Within GW (G₀W₀@PBEsol), PbFCl in F-43m, cubic is found to have a calculated direct band gap of 5.757 eV. In experiments on PbFCl (P4/nmm), the optical gap is 4.59 eV (single crystal, transmission edge).

ordered Mg<sub>0.5</sub>Zn<sub>0.5</sub>O in P3m1, trigonal (+3% biaxial strain in the (0001) plane, other dimensions held) was studied in PBE, where its calculated direct band gap equals 1.590 eV. In the lab, Mg0.5Zn0.5O (alloy, P63mc) shows a band gap of 4.5 eV (film).

ordered Sn<sub>0.2</sub>Si<sub>0.8</sub>C in P3m1, trigonal (+1.5% biaxial strain in the (0001) plane) was studied in HSE06@PBE, where its calculated direct band gap equals 3.461 eV.

SnS (tin(II) sulfide) in Pnma, orthorhombic (+3% biaxial strain in the (100) plane) was studied in PBEsol, where its calculated direct band gap equals 0.843 eV. As measured, unstrained SnS (alpha-SnS, orthorhombic Pnma) has a smallest direct gap of 1.3 eV (single crystal, 300 K, spectroscopic ellipsometry).

Within PBE, ZnSrBaO<sub>3</sub> in Imm2, orthorhombic (at 3 GPa) is found to have a calculated direct band gap of 1.090 eV.

Within PBEsol0, Cs2IBr in Fm-3m (+1.6% biaxial strain in the (001) plane, other dimensions held) is found to have a calculated direct band gap of 5.697 eV.

Within LDA, ordered SrZr<sub>0.5</sub>Ti<sub>0.5</sub>O<sub>3</sub> in Pmm2, orthorhombic is found to have a calculated direct band gap of 2.856 eV.

A two-dimensional crystal of ordered W<sub>0.5</sub>Mo<sub>0.5</sub>O<sub>3</sub> was studied in HSE06, where its calculated direct band gap equals 3.354 eV.

zinc-blende ZnS (at 1.5 GPa) was studied in HSE06@PBE, where its calculated direct band gap equals 3.242 eV. As measured, ZnS (cubic, F-43m) at ambient pressure has a band gap of 3.68 eV (298 K).

NaPF<sub>4</sub> in Cmcm, orthorhombic (on the lattice of NaBF4) was studied in HSE06@PBE, where its calculated direct band gap equals 4.484 eV.

Mg<sub>2</sub>SiO<sub>4</sub> (dimagnesium silicate) in P-3m1, trigonal (+2% uniaxial strain along [0001]) was studied in HSE06@PBE, where its calculated direct band gap equals 6.458 eV. Experiment gives unstrained Mg2SiO4 (forsterite, Pnma) a band gap of 7.8 eV.

Within PBE, NbTaO<sub>5</sub> in P2<sub>1</sub>/m, monoclinic (at 8 GPa) is found to have a calculated direct band gap of 2.822 eV.

Ta<sub>2</sub>O<sub>5</sub> (tantalum(V) oxide) in Pmmn, orthorhombic was studied in PBEsol, where its calculated direct band gap equals 2.838 eV. Measurements on Ta2O5 (Amm2) find a band gap of 4.0 eV (powder, diffuse reflectance).

Within HSE06, ZrNI in R-3m is found to have a calculated direct band gap of 2.741 eV.

A sheet of Bi2SeTe2 was studied in HSE06, where its calculated direct band gap equals 1.706 eV.

CdSnO<sub>2</sub> in P4mm, tetragonal (on the lattice of SnMgO2) was studied in HSE06@PBE, where its calculated direct band gap equals 1.551 eV.